First-principles data

CsNd3Te4 in P63/mmc | r2SCAN+rVV10 | E_form -1.69 eV per atom
CH3NH3TlGe2Cl6 in P1 | r2SCAN+rVV10 | atomic volume 18.7 Å3/atom
Sr9In2As6Te3 in Aem2, neutral Te vacancy, Te-rich | r2SCAN+rVV10 | formation enthalpy 4.33 eV
TaW2Pd in P42/mmc, (210) surface | r²SCAN | work function φ 4.49 eV
Sb2As2OSe2S3 in P2_1 | r2SCAN+D4 | atomic volume 24.7 Å3/atom
FeSi15H14 in P3 | HSE | computed E_g 2.09 eV
VGaAl2 in I-4m2 | r2SCAN+rVV10 | calculated density 5.11 g/cm³ | signed distance to the hull of all other phases (positive above) 8 meV atom⁻¹ | cohesive energy 4.17 eV per atom | electronic DOS g(E_F) 0.17 per eV per atom
Ni2VPb in Pmm2 | r²SCAN | E_form -0.03 eV per atom
CdBeTe2 in Pmc2_1 | r2SCAN+rVV10 | compression modulus 50 GPa
Zr3Tl2B4 in P-3m1 | r²SCAN | max. atomic moment 0.11 μ_B | saturation magnetization 0.06 T | absolute DOS spin polarization at E_F 28 % | magnetic energy difference ΔE = E_other − E_FM (lowest-energy other order) 6 meV per magnetic atom
CsSnTe2 in P-1 | r2SCAN+rVV10 | E_form -0.69 eV per atom
CoNi2 in R-3m | r²SCAN | E_form 0.01 eV per atom
CuAlTeS in Pmc2_1 | r²SCAN | r2SCAN high-frequency relative permittivity 7.40
ScGe3 in Cmcm | r²SCAN | atomic volume 18.5 Å3/atom
Th2CAs in P63/mmc, (10-13) surface | r2SCAN+rVV10 | surface energy per unit area 1.35 J/m^2
scheelite-type lead(II) molybdate | r2SCAN+U | E_form -1.88 eV per atom [experiment: formation enthalpy -1051.9 kJ/mol (wulfenite, 298.15 K)]
PtPb in P6_3/mmc | DFT-LDA | calculated density 15.65 g/cm³ | electronic DOS g(E_F) 0.48 per eV per atom
Zn2PCl in I-42d | HSE | computed E_g 2.97 eV
Ca7La16BeSn8O48 in P1 | HSE | signed distance to the hull of all other phases (positive above) 50 meV atom⁻¹
orthorhombic cobalt diselenide | r²SCAN | E_form -0.34 eV per atom [experiment: CoSe2 (phase not stated): formation enthalpy -118.4 kJ/mol (298.15 K, direct synthesis calorimetry)]
magnesium metaniobate in I4_1/amd | HSE | atomic volume 12.7 Å3/atom [experiment: MgNb2O6 (Pbcn): volume 11.31 Å³/atom (diffraction)]
CaY2Th4Se12 in P-31m | r2SCAN+rVV10 | atomic volume 32.1 Å3/atom
ZnBeS2 in Pna21, (210) surface | r²SCAN | surface energy per unit area 0.55 J/m^2
dibismuth trimolybdenum dodecaoxide in Pbcn, spin-unpolarized | r²SCAN | calculated density 4.02 g/cm³ | cohesive energy 5.15 eV per atom [experiment: Bi2Mo3O12 (α, monoclinic, P21/c): density 6.14 g/cm³ (pycnometry)]
Cr2Si9C9P4 (11-20) in R3m, spin-unpolarized | r²SCAN | surface energy per unit area 2.72 J/m^2
MgSO4 in Pnma | PBE0 | computed E_g^dir 8.62 eV | calculated density 2.90 g/cm³ | signed distance to the hull of all other phases (positive above) -63 meV atom⁻¹ [experiment: MgSO4 (orthorhombic): density 2.93 g/cm³ (observed density)]
Zr5AgGa3 (11-22) in P6_3/mcm | r²SCAN | work function φ 3.95 eV
TaVO4 in P2/c | r2SCAN+rVV10 | calculated density 7.57 g/cm³ | signed distance to the hull of all other phases (positive above) 6 meV atom⁻¹ | cohesive energy 7.09 eV per atom
ordered KHf0.5Zr1.5N3 in Amm2 | HSE | computed E_g 2.24 eV
BaTi5O11 in P21/c | r²SCAN | E_form -3.37 eV per atom
Ir2Si (100) in Fm-3m | r²SCAN | surface energy per unit area 2.29 J/m^2
ordered Hg0.25Cd0.75Te in P-43m | r2SCAN+rVV10 | magnetization M 0.00 μB per atom